rVV10 predicts that Au2BrI [P-42_1m, #113] (-0.5% uniaxial strain parallel to [110]) (remark: without LO-TO splitting) has a highest phonon wavenumber at q = 0 (without LO–TO splitting) of 213 cm-1.

hybrid DFT (HSE06) predicts that YZr2N3 [I4/mmm] has an E_f of -1.82 eV per atom.

hybrid DFT (HSE06) gives NiO [R-3m, #166] (-2.25% uniaxial strain parallel to [11-20]) a net magnetization of 0.00 μ_B/atom.

optB88-vdW gives Li2YScI8 [C2/m, #12] (remark: doubtful) a hole conductivity effective mass (directional harmonic mean) of 0.914 m_0.

optB86b-vdW gives CdZn3S3Se [R3m, #160] ([0001], [11-20] shear strain component = +3%) a calculated electronic band gap of 1.16 eV.

DFT (r2SCAN) predicts that Al4PAs3 [Pmm2, #25] (remark: without LO-TO splitting) has a highest phonon wavenumber at q = 0 (without LO–TO splitting) of 420 cm-1.

SCAN predicts that ScCuSi [P-62m, #189] (remark: doubtful: it includes the strain energy of another functional's geometry) has an E_f of -0.70 eV per atom.

DFT (r2SCAN) predicts that La3As2Bi [P-3m1, #164] has an electronic DOS in a window of about ±0.2 eV centered on the Fermi energy of 0.106 states/eV per atom, a Hill shear modulus of 37.45 GPa, an E_VRH of 93.62 GPa, a C11 of 107.9 GPa, a C12 of 33.51 GPa and a C13 of 44.78 GPa.

DFT (r2SCAN) gives Nb2Ni3Co [R-3m, #166] (P = 2.5 GPa) a volume of 12.5 Å3/atom.

PBE0 predicts that Zn2AlBiO6 [R3, #146] (-2% (11-20) biaxial strain) has a calculated electronic band gap of 3.21 eV.

DFT (r2SCAN) predicts that Mg3ZnSe4 [P4/mmm, #123] has a volume of 20.0 Å3/atom.

hybrid DFT (HSE06) predicts that NiC2N2S2 [C2/m, #12] has a highest spin magnetic moment among all atomic sites of 1.569 Bohr magnetons. In the lab, NiC2N2S2 (C2/m) shows an ordered moment of 1.75 μB (for Ni, at 1.5 K, by neutron diffraction, on a powder).

MACE-MPA-0 (machine-learned potential) gives CuInTe2 [R3m, #160] a volume of 31.2 Å3/atom. Measurements on CuInTe2 (I-42d) find a volume of 29.33 Å³/atom (diffraction).

hybrid DFT (HSE06) predicts that CaTi2Au3 [P4/mmm] has a calculated electronic band gap of 0.00 eV.

hybrid DFT (HSE06) gives CaZn2Si [R-3m, #166] a volume of 20.7 Å3/atom.

DFT (PBEsol) gives elpasolite K2LiAlH6 (P = 3 GPa) an εs of 7.9.

DFT (r2SCAN) predicts that Ga2Al2NSb3 [Cm] has a volume of 23.4 Å3/atom.

DFT (PBEsol) gives SnTi2Te6 [C2/m, #12] (remark: doubtful) an electronic DOS in a window of about ±0.2 eV centered on the Fermi energy of 0.486 states/eV per atom.

hybrid DFT (HSE06) gives ZnAu3 [Pm-3m, #221] an electronic DOS in a window of about ±0.2 eV centered on the Fermi energy of 0.252 states/eV per atom, an average Fermi velocity of 13.02 10⁵ m/s, a Hill shear modulus of 24.23 GPa, an E_VRH of 68.67 GPa, a C11 of 155.6 GPa and a C12 of 128.9 GPa.

PBEsol+D3(BJ) gives Al2InP3 [P6_322, #182] (-3.6% (10-10) biaxial strain) an electronic DOS in a window of about ±0.4 eV centered on the Fermi energy of 0.244 states/eV per atom, a strain energy per atom of 23.03 meV per atom and a ⟨σ∥⟩ (tension positive) of -6.474 GPa.

DFT (r2SCAN) gives BaCaAs2 [P-6m2] (+2% uniaxial strain along [1-100], other dimensions held) (remark: without LO-TO splitting) a highest phonon wavenumber at q = 0 (without LO–TO splitting) of 226 cm-1.

DFT (r2SCAN) gives TiWPt6 [P-6m2, #187] a phonon-limited in-plane resistivity ρab at 300 K of 32.94 μΩ cm, a 300 K lattice-scattering resistivity along c of 41.10 μΩ cm, an electron-phonon coupling strength λ of 0.293 and an electronic mean free path at T = 300 K of 7.186 nm.

DFT (LDA) gives Mg3ZnSi4As8 [P1, #1] (remark: doubtful: it includes the strain energy of another functional's geometry) a formation energy referenced to the Pna21 phases of MgSiAs2 and ZnSiAs2 of 7.473 meV per atom.

PET-OMAD-S (machine-learned potential) predicts that Mo3Nb [Cmcm] has a lowest ω_opt(Γ) (< 0 if imaginary) of 163.2 cm-1.